First-principles data

According to DFT (PBE), SrMgBr4 (P4/mmm) (remark: doubtful) has a minimum optical phonon frequency ω_min at the Γ point (imaginary modes negative) of -68.60 cm⁻¹. At the PET-OMat-S (machine-learned potential) level, ZrTiGe2Si2 (C2) (+3% biaxial strain in the (001) plane) shows an energy difference ΔE with respect to the unstrained lattice of 19.75 meV per atom and a ⟨σ∥⟩ (tension positive) of 6.040 GPa. According to DFT (PBEsol), a freestanding sheet of GeSc2Se2Te2 (-0.5% biaxial strain in its plane) (remark: doubtful) has a WF of 5.14 eV. At the DFT (PBEsol) level, BiSb (R3m, No. 160) (+1.5% biaxial strain in the (11-20) plane) shows a perpendicular strain ε⊥ along the (11-20) normal of -1.020 %. When SnO2 (rutile, P42/mnm) is measured, the highest zone-centre phonon is 777 cm⁻¹ (single crystal, B2g mode). According to rigid-ion Morse (force field), SnO2 (P6222, No. 180) (remark: without LO-TO splitting) has a highest-frequency Γ mode without LO–TO splitting of 902 cm⁻¹. At the DFT (PBE) level, Co2WReO8 (P2, No. 3) shows an electronic density of states near the Fermi level (within about 0.4 eV) of 0.498 states/eV per atom, a spin polarisation near the Fermi level of -95.29 % and a largest local magnetic moment (spin contribution) of 2.386 μ_B. According to DFT (PBE), MgLiP (P-62m, No. 189) (remark: without LO-TO splitting) has a highest-frequency Γ mode without LO–TO splitting of 456 cm⁻¹. According to vdW-DF, fluorite-type PbF2 (-1.2% biaxial strain in the (001) plane) (remark: doubtful) has a hole conductivity effective mass (directional harmonic mean) of 5.715 mₑ. According to RPBE, LaPd2Ge2 (I4/mmm) (at 8 GPa) has an electronic density of states near the Fermi level (within about 0.2 eV) of 0.494 states/eV per atom. At the DFT (PBE) level, orthorhombic Sr2Si (+1.5% biaxial strain in the (010) plane, other dimensions held) shows an average nearest-neighbour interatomic distance of 3.250 Å, a shortest bond length from Si to its first coordination sphere of 3.227 Å and a distance from silicon to the furthest atom in its first coordination sphere of 3.882 Å. In the lab, As2O3 (Fd-3m) shows a volume of 16.98 Å³/atom (diffraction). At the r2SCAN+D3(BJ) level, arsenolite (As2O3) (Fd-3m, No. 227) shows a cell volume per atom of 16.2 Å3/atom. According to r2SCAN meta-GGA, GeSi6C7 (R3m) (on the lattice of SnSi6C7) has a calculated Eg (direct) of 3.477 eV. At the DFT (PBE) level, Lu2ScTiO6 (I4/m, No. 87) (remark: doubtful) shows a ΔHf of -3.08 eV/atom. According to DFT (PBEsol), Ba2AsNbO6 (P4/mmm, No. 123) (remark: doubtful) has an electronic density of states near the Fermi level (within about 0.2 eV) of 0.070 states/eV per atom. At the rev-vdW-DF2 level, WReSe3Te (P3m1, No. 156) shows a cell volume per atom of 21.9 Å3/atom. At the SCAN level, Nb5Al2C3 (R-3m, No. 166) (+2.25% biaxial strain in the (0001) plane) shows an electronic density of states near the Fermi level (within about 0.2 eV) of 0.351 states/eV per atom and a ⟨σ∥⟩ (tension positive) of 7.395 GPa. At the EAM (force field) level, Fe2Pt3Pd3 (P4mm) (+0.8% biaxial strain in the (001) plane) shows a cell volume per atom of 14.0 Å3/atom. According to PET-OMat-S (machine-learned potential), RuAgCu (P3m1) has a minimum optical phonon frequency ω_min at the Γ point (imaginary modes negative) of 74.62 cm⁻¹. According to HSE06@PBE, Al5GaAs6 (P31m, No. 157) has a calculated Eg (direct) of 2.196 eV. At the DFT (PBE) level, HfTiO4 (Pnc2, No. 30) (+2.4% biaxial strain in the (001) plane) shows a hole conductivity effective mass (directional harmonic mean) of 1.451 mₑ, an energy difference ΔE with respect to the unstrained lattice of 13.45 meV per atom and a ⟨σ∥⟩ (tension positive) of 7.928 GPa. Experimentally, BeSe (F-43m) has a density of 4.315 g/cm³ (sphalerite) and a = 5.148 Å (zinc blende, 298 K). At the DFT (PBE) level, zinc-blende BeSe (F-43m) shows a mass density of 4.210 g/cm3, an average nearest-neighbour interatomic distance of 2.242 Å, a unit-cell parameter a of 5.178 Å and a minimum pair distance r_min around Be sites of 2.242 Å. According to DFT (PBEsol), a freestanding sheet of NbSeTe (+1% biaxial strain in its plane) has a calculated bandgap of 0.00 eV. At the PBE+D3(BJ) level, MgH4ZnO4 (P2/m) (-2.4% biaxial strain in the (100) plane) shows a unit-cell parameter a of 4.629 Å, a b-axis lattice constant of 3.107 Å, a lattice parameter c of 5.376 Å, a mass density of 3.388 g/cm3, an average nearest-neighbour interatomic distance of 1.195 Å and a distance from hydrogen to the furthest atom in its first coordination sphere of 0.972 Å. At the DFT (PBEsol) level, In2HfGeO7 (Cm, No. 8) shows a cell volume per atom of 14.0 Å3/atom.